First-principles data

HfZrNi (Fmmm)
functional: DFT-r2SCAN
solar absorptance αs (flat surface): 34 %
negative of the ratio of the real to the imaginary part of the permittivity at 633 nm: 0.38
reflectivity R(λ = 633 nm): 65 %
daylight transmittance at a film thickness of 10 nm: 22 %
polarization contrast in reflectance at 633 nm: 3 points
average interband ε2 from 800 to 2500 nm: 64.0

LiCdPS3 (No. 9)
functional: DFT-r2SCAN
net spin moment: 0.00 μB per atom

NaRhO2 (No. 166), temperature: 300
functional: Boltzmann equation in PET-MAD, on a structure that the potential relaxed and DFT didn't
mean LTC at 300 K (phonon Boltzmann equation, machine-learned force field): 37.24 W/mK
lattice thermal conductivity (LTC) along the highest-LTC direction, MLFF-based BTE, 300 K: 50.69 W/mK
lowest directional lattice thermal conductivity at 300 K from the Boltzmann transport equation with a machine-learning interatomic potential: 10.32 W/mK
κL,max/κL,min at 300 K (MLIP, BTE): 4.91
orientation-averaged phonon thermal conductivity at 300 K excluding phonon-isotope scattering (BTE with MLIP force constants): 37.26 W/mK
mean ratio of phonon linewidth to phonon frequency at 300 K from the Boltzmann equation with MLIP force constants: 1.2 %

Zr3Pb (No. 63)
functional: DFT-PBEsol
crystallographic density Dx: 9.03 g/cc
density of states at the Fermi energy: 0.73 per eV per atom

SbOF3 (No. 2)
functional: r²SCAN+rVV10 with independent particles and HSE06's gap, at 589 nm
birefringence at 589 nm (if below the direct band gap): 0.101
sub-direct-gap refractive index n(589 nm): 1.64

KNa2BP2 (No. 139)
functional: r²SCAN+rVV10
formation energy per atom: -0.47 eV atom⁻¹

ScMgIr2 (No. 225)
functional: DFT-r2SCAN
crystallographic density Dx: 12.03 g/cc
energy above the convex hull of competing phases: 2 meV atom⁻¹
E_coh: 5.76 eV atom⁻¹
density of states at the Fermi energy: 0.40 per eV per atom

ilmenite-type MgSiO3
functional: HSE06, of the electrons alone, at long wavelengths
birefringence: 0.027
optical index n: 1.722
measured: MgSiO3 (clinoenstatite): refractive index = 1.66 (at 589 nm, single listed index); MgSiO3 (enstatite, Pbca): size of the birefringence = 0.01 (at 589 nm)

La3PCl3 (No. 221)
functional: DFT-r2SCAN
volume per atom: 29.0 Å3/atom

B2 YCu
functional: DFT-PBEsol
crystallographic density Dx: 6.30 g/cc
density of states at the Fermi energy: 0.56 per eV per atom

Ac2MgSnO6 (No. 14), temperature: 300
functional: DFT-r2SCAN
four-phonon scattering fraction for heat-carrying modes at 300 K from the Boltzmann transport equation with r2SCAN: 11 %
MFP below which phonons contribute 50% of κ_lat at 300 K (r²SCAN, BTE): 53.3 nm

SbOF (No. 40)
functional: r²SCAN+D4
formation energy per atom: -1.91 eV atom⁻¹

SrHgTi2O6 (No. 137)
functional: DFT-HSE06
calculated bandgap energy: 3.08 eV

RbKWO4 (No. 12)
functional: r²SCAN, of the electrons alone, at long wavelengths
optical index n: 1.593
birefringence: 0.014

KBa4Ta3S12 (No. 1)
functional: r²SCAN+rVV10
volume per atom: 30.8 Å3/atom

Cu2MoS4 (No. 111)
functional: r²SCAN+rVV10
formation energy per atom: -0.52 eV atom⁻¹

InRhF6 (No. 148)
functional: DFT-HSE06
calculated bandgap energy: 4.10 eV

TlIn3Br4 (No. 25)
functional: DD-RSH-CAM with spin-orbit coupling
calculated minimum direct energy gap less the fundamental gap with the dielectric-dependent range-separated hybrid DD-RSH-CAM: 0.29 eV

Y2Pt4CdIn (No. 123)
functional: DFT-r2SCAN
crystallographic density Dx: 12.79 g/cc
E_coh: 5.24 eV atom⁻¹
density of states at the Fermi energy: 0.436 per eV per atom

Hg2SO4 (No. 13)
functional: r²SCAN+rVV10
volume per atom: 16.4 Å3/atom
measured: volume = 16.59 Å³/atom (295 K, diffraction)

Li2AgF3 (No. 164)
functional: DFT-r2SCAN
formation energy per atom: -2.48 eV atom⁻¹

HgCd3S4 (P-3m1)
functional: r²SCAN+rVV10
net spin moment: 0.00 μB per atom

K2SnI6 (No. 87)
functional: r²SCAN+rVV10
net spin moment: 0.00 μB per atom

BeO (Pnma)
functional: DFT-r2SCAN
net spin moment: 0.00 μB per atom

Sr2LaTaO6 (No. 14), temperature: 300
functional: DFT-r2SCAN
largest principal value of the r2SCAN BTE lattice thermal conductivity tensor at 300 K: 1.94 W/mK
directionally averaged lattice thermal conductivity κl at 300 K for a monoisotopic composition (Peierls–Boltzmann equation, r2SCAN): 1.79 W/mK
four-phonon scattering fraction for heat-carrying modes at 300 K from the Boltzmann transport equation with r2SCAN: 18 %
MFP below which phonons contribute 50% of κ_lat at 300 K (r²SCAN, BTE): 12.7 nm

YPdIn (P-62m)
functional: isotropic Eliashberg theory in r²SCAN
isotropic Migdal–Eliashberg critical temperature: 3.9 K

LuPO4 (No. 88)
functional: DFT-r2SCAN
formation energy per atom: -3.18 eV atom⁻¹
measured: LuPO4 (I41/amd): formation enthalpy = -1956 kJ/mol (powder, 298.15 K, oxide-melt solution calorimetry)

RbKPdC2 (P3m1)
functional: at 0 K, r²SCAN
largest linear electro-optic coefficient at constant strain: 1.67 pm/V
n³r^S in the optimum orientation: 14.8 pm/V
maximum clamped EO figure of merit n³r/εr (εr in the field direction): 1.73 pm/V

CuVMoO6 (No. 8)
functional: DFT-HSE06
calculated Eg^dir: 1.26 eV

Li3H2F (Cmc21)
functional: DFT-r2SCAN
maximum thickness-extensional electromechanical coupling k_t²: 41.6 %
maximum longitudinal piezoelectric coefficient d33: 101.2 pC/N
piezoelectric coefficient e33 along the direction of its maximum: 1.19 C m⁻²
max. clamped-film piezoelectric constant e31,f: 1.52 C m⁻²
largest g33 over all crystal orientations: 468.2 mV m/N
largest ratio of the squared effective piezoelectric coefficient e31,f to the absolute permittivity: 21.6 GPa

NaBe2(BO3)F2 (No. 37)
functional: r²SCAN+rVV10
crystallographic density Dx: 1.80 g/cc
E_coh: 5.74 eV atom⁻¹

TlAg2Te2 (I4/mmm)
functional: DFT-r2SCAN
volume per atom: 28.3 Å3/atom